Computed values

TASK predicts that NaSc2NbO6 (R3) (remark: doubtful) has a hole mass (harmonic mean over directions) of 4.983 m_e.
r2SCAN meta-GGA predicts that Pb2ErNbO6 (Fm-3m) has a theoretical band gap of 0.00 eV.
DFT-LDA predicts that GdSn3 (Pm-3m) (remark: not the ground state) has a magnetic moment of 1.67 μB per atom.
HSE06+D3 gives HfSeS4 (P2/m) a density of 4.801 g/cm³, a mean distance to the nearest neighbour of 2.490 Å, a lattice constant a of 5.965 Å, a lattice constant b of 3.574 Å, a lattice constant c of 6.256 Å and a β of the conventional cell of 90.21 °.
DFT (PBEsol) predicts that ThBi (R-3m) has a density of 12.24 g/cm³, a mean distance to the nearest neighbour of 3.358 Å, a lattice constant a of 3.627 Å, a lattice constant c of 15.75 Å and a shortest distance from Bi to another atom of 3.358 Å.
B3LYP gives SnGe3Te4 (Pmmm) (at 2 GPa) a theoretical band gap of 0.55 eV.
HSE06 hybrid DFT gives Mn2Fe3In4 (P-3m1) (at 12 GPa) a volume of 15.6 Å³ per atom.
r2SCAN meta-GGA gives scheelite strontium tungstate (+3% uniaxial strain along [110]) a volume of 14.9 Å³ per atom.
DFT (PBEsol) predicts that Pd3In7 (Im-3m) has a formation energy of -0.41 eV per atom. In the lab, it shows a formation enthalpy of -430 kJ/mol (at 300 K, by direct drop calorimetry).
r2SCAN meta-GGA predicts that Bi2RuFeO6 (P4/mmm) (at 10 GPa) has a volume of 11.6 Å³ per atom.
N12 gives Sn4GeS4Se (R3m) a hole mass (harmonic mean over directions) of 0.276 m_e.
MS2 gives CrIr (P4/mmm) (on the lattice of VIr) a magnetic moment of 0.96 μB per atom.
DFT-LDA gives V4Co4SiGe3 (P-43m) (remark: doubtful: it includes the strain energy of another functional's geometry) a formation energy of -0.47 eV per atom.
PET-OMAD-S (machine-learned potential) gives Cs3AuGe4 (Pmmn) (-0.5% uniaxial strain along [010]) a volume of 34.9 Å³ per atom. In the lab, unstrained Cs3AuGe4 (Pmmn) shows a volume of 35.69 Å³/atom (diffraction).
HSE06 hybrid DFT gives GeSb2Se4 (I-4m2) a theoretical band gap of 0.00 eV.
DFT (PBEsol) predicts that Cu4MnTe4 (I-42m) has a magnetic moment of 0.35 μB per atom.
r2SCAN+D3(BJ) predicts that In3Ga3S2Te4 (Cm) has an electron effective mass of 0.33 electron masses.
r2SCAN meta-GGA gives Ta3SnSi (Cmmm) (on the lattice of Zr3SnSi) (remark: doubtful) a density of states within about 0.2 eV of the Fermi level of 0.606 states/eV per atom.
MACE-MPA-0 (machine-learned potential) gives Mo2NiCo (P4/mmm) (remark: without LO-TO splitting) a highest zone-center phonon of 225 cm⁻¹.
r2SCAN meta-GGA gives Pb3SeTe2 (P-3m1) an elastic Debye temperature of 189.3 K.
PET-OMat-S (machine-learned potential) gives CoAu5 (C2/m) a shear modulus (Hill average) of 20.27 GPa, a Young's modulus (Hill average) of 57.90 GPa, a Poisson's ratio (Hill average) of 0.428, a longitudinal speed of sound in a polycrystal of 3.074 km/s, a transverse speed of sound in a polycrystal of 1.091 km/s and an elastic Debye temperature of 143.7 K.
optPBE-vdW gives C10Br8N2 (P2_1/c) (at 3 GPa) an electron effective mass of 1.73 electron masses.
r2SCAN+rVV10 gives Ti4C2PSe (P-6m2) (remark: doubtful: it includes the strain energy of another functional's geometry) a formation energy of -1.22 eV per atom.
DFT-LDA gives Sc4GaSeS2 (P2/m) a density of states within about 0.2 eV of the Fermi level of 0.434 states/eV per atom.